Calculated properties

Calculations on SnSr2S3 (C2/c, No. 15) with WC yield a heat of formation of -1.74 eV per atom.
With DFT-r2SCAN, we obtain for Al4CaBaSe4Te4 (C222, No. 21) a heat of formation of -1.21 eV per atom.
With DFT-r2SCAN, we obtain for Pt2Fe2Zr4SbAs3 (C2, No. 5) (-3% biaxial strain parallel to (100)) an average volume per atom of 18.0 Å³/atom.
Calculations on HfTa2Ge2 (P4/mbm) (+1% uniaxial strain along [110]) with DFT-PBEsol yield an average volume per atom of 16.9 Å³/atom.
With DFT-HSE06, we obtain for MoSr2O5 (I4mm, No. 107) a computed band gap of 4.80 eV.
With PET-OMat-S (machine-learned potential), we obtain for Zr4HfCrN6 (C2/m) a heat of formation of -1.36 eV per atom.
With GAM, we obtain for LiCa5Ag5Sn (Imm2) (remark: doubtful: it includes the strain energy of another functional's geometry) a heat of formation of -0.13 eV per atom.
Calculations on LiScO2 (P6_3/mmc, No. 194) with DFT-HSE06 yield a heat of formation of -3.02 eV per atom.
Calculations on HfTe2 (P63mc) with optB88-vdW yield a density of states within about 0.2 eV of the Fermi energy of 0.266 states/eV per atom.
With DFT-HSE06, we obtain for In5AuLa (P4/mmm, No. 123) an incompressibility of 60 GPa.
Calculations on LaBaC (P4/nmm, No. 129) (in the BaLaO lattice) with DFT-PBEsol (remark: doubtful: it relaxed to a cell whose proportions differ from the given one's by over 8%) yield a computed band gap of 0.00 eV.
Calculations on Pd5Mn2Si (Pbam, No. 55) with DFT-r2SCAN (remark: not the ground state) yield a density of states within about 0.4 eV of the Fermi energy of 0.308 states/eV per atom, a spin polarization near E_F of 8.35 % and a largest single-site spin moment (m_max) of 4.226 Bohr magnetons.
With HSE12, we obtain for Cd4Fe5Mn (P4/mmm, No. 123) (in the MnFe5Ga4 lattice) a density of states within about 0.2 eV of the Fermi energy of 0.275 states/eV per atom, a spin polarization near E_F of -26.52 % and a largest single-site spin moment (m_max) of 3.072 Bohr magnetons.
Calculations on Br (Cmce, No. 64) with HSE06+D3 yield an average volume per atom of 35.8 Å³/atom. When it is measured, the volume is 32.57 Å³/atom (123 K, diffraction).
With DFT-r2SCAN, we obtain for WAlInO6 (P-31c, No. 163) (-1.2% biaxial strain parallel to (11-20)) a computed E_g^dir of 3.292 eV.
Calculations on CrBaSe3 (Pm-3m, No. 221) (in the BaMoSe3 lattice) with DFT-PBEsol yield a stiffness matrix element C44 of 14.58 GPa, a largest single-site spin moment (m_max) of 2.730 Bohr magnetons, a VRH Poisson's ratio of 0.419, an aggregate compressional wave velocity V_P of 3.327 km/s, an isotropic aggregate V_S of 1.241 km/s and an elastic-constant Debye temperature T_D of 144.0 K.